Simulation summary

Crystal; Space group; Case; Method; Volume [Å³ per atom]; observed
beta-zirconium monosilicide; Cmcm; +1% biaxial strain in the (010) plane; HISS; 17.6; unstrained ZrSi (Cmcm): volume 17.49 Å³/atom (diffraction)